DFT results

| Compound | Space group | Case | Functional | Remark | Result | experimental value |
|---|---|---|---|---|---|---|
| Cs2ThBr6 | Fm-3m | - | GGA-PBE | - | heat of formation -1.87 eV atom⁻¹ | - |
| BiRhS | P213, cubic | - | GGA-PBE | - | crystallographic density Dx 9.53 g/cm³; signed distance to the hull of all other phases (positive above) -35 meV/atom; E_coh 4.17 eV atom⁻¹ | density = 9.88 g/cm³ (pyrite-type derivative, 298 K, X-ray density) |
| Cs3HSe2O8 | C2/m, monoclinic | - | r2SCAN+rVV10 | - | crystallographic density Dx 4.33 g/cm³; signed distance to the hull of all other phases (positive above) -6 meV/atom; E_coh 3.79 eV atom⁻¹ | - |
| LiCu5Si2 | Amm2 | - | r²SCAN | - | heat of formation -0.09 eV atom⁻¹ | - |
| GdCrRu4Si3 | P4/nmm | - | r²SCAN | - | V/N 15.0 Å³/atom | - |
| K4Li2Hg2S5 | Imm2 | - | r2SCAN+rVV10 | - | calculated Eg (direct) 2.31 eV | - |
| AgBiS2 | R-3m, rhombohedral | - | r2SCAN+rVV10 | - | modulus of elasticity in shear 21 GPa; Young's modulus of elasticity 58 GPa | - |
| Li3Ni2SbO6 | C2/m | - | PBEsol+DMFT at 600 K | - | relative spectral weight of the magnetic ions at the poorer edge of that gap 0.0 % | - |
| MnO | P321, trigonal | transition: Néel | r2SCAN+U fit to orders, Monte Carlo | - | Néel temperature TN from a fit to the energies of magnetic orderings 600 K | MnO (rocksalt, Fm-3m): Néel temperature = 118 K (both powder and single crystal, magnetometry and neutron diffraction) |
| Rb3CrS4 | Ccc2 | - | r²SCAN | - | saturation magnetization 0.00 T; energy of the lowest non-ferromagnetic order relative to the ferromagnetic state -0.4 meV per magnetic atom | - |
| K2NaFeF6 | Fm-3m | - | r2SCAN+U | - | V/N 14.2 Å³/atom | - |
| Ba2FeO3 | Immm, orthorhombic | - | HSE | - | largest atom-resolved magnetic moment 3.40 μB; saturation magnetization 0.00 T; energy of the lowest non-ferromagnetic order relative to the ferromagnetic state -73 meV per magnetic atom | - |
| Li2ZnI4 | I-4, tetragonal | - | r²SCAN | - | r2SCAN-calculated ε_inf 3.45 | - |
| Gd2Pd2Pb | P4/mbm, tetragonal | - | r²SCAN | - | heat of formation -0.85 eV atom⁻¹ | - |
| LuGaO3 | Pnma, orthorhombic | - | r²SCAN | - | crystallographic density Dx 8.21 g/cm³; signed distance to the hull of all other phases (positive above) 21 meV/atom; E_coh 6.12 eV atom⁻¹ | LuGaO3 (phase not stated): density = 8.8 g/cm³ |
| ordered FrI0.5Br2.5 | P21/m, monoclinic | - | r2SCAN+rVV10 | - | crystallographic density Dx 4.97 g/cm³; signed distance to the hull of all other phases (positive above) 7 meV/atom | - |
| AlCr2WO8 | Imm2 | - | r2SCAN+U | - | calculated bandgap 0.30 eV | - |
| BeHfO3 | R-3c, rhombohedral | - | HSE | - | calculated Eg (direct) 6.78 eV | - |
| EuCdSi | P-62m, hexagonal | - | r²SCAN | - | net magnetic moment μ 2.33 μ_B/atom | - |
| CrO2Cl2 | Fmm2 | - | GGA-PBE | - | heat of formation -1.28 eV atom⁻¹ | - |
| Li4Fe3VO8 | P1, triclinic | - | r2SCAN+U | the magnetic order is undecided | net magnetic moment μ 0.00 μ_B/atom | - |
| MnCr4VS8 | P2/m, monoclinic | - | HSE | - | crystallographic density Dx 3.87 g/cm³ | - |
| CoZnGe | Fddd, orthorhombic | - | r²SCAN | - | net magnetic moment μ 0.00 μ_B/atom | - |
| LaFe2O3N | P6322 | - | GGA-PBE | - | V/N 14.2 Å³/atom | - |
| Al4SiC4 | P63mc | - | r²SCAN | - | bulk modulus K 180 GPa | bulk modulus = 182 GPa (powder, 295 K, energy-dispersive synchrotron X-ray diffraction to 6 GPa) |
| KIF2 | P4/mmm, tetragonal | - | r²SCAN | - | V/N 25.0 Å³/atom | - |
| Na3Mo2Br9 | P-62m, hexagonal | - | r2SCAN+rVV10 | - | net magnetic moment μ 0.00 μ_B/atom | - |
| K2MgCrF6 | I4/mmm | - | r2SCAN+U | - | V/N 13.6 Å³/atom | - |
| MnV2O4 | I41/amd | - | r²SCAN | - | heat of formation -2.47 eV atom⁻¹ | - |
| AgIrF7 | Imma, orthorhombic | - | GGA-PBE | - | largest atom-resolved magnetic moment 0.94 μB; saturation magnetization 0.00 T; absolute value of the spin polarization at EF 0.0 %; energy of the lowest non-ferromagnetic order relative to the ferromagnetic state -1 meV per magnetic atom | - |
| CuCrO4 | Cmcm | - | r2SCAN+U | - | heat of formation -1.36 eV atom⁻¹ | - |
| Zn2BPS6 | C2 | - | HSEsol | - | heat of formation -0.57 eV atom⁻¹ | - |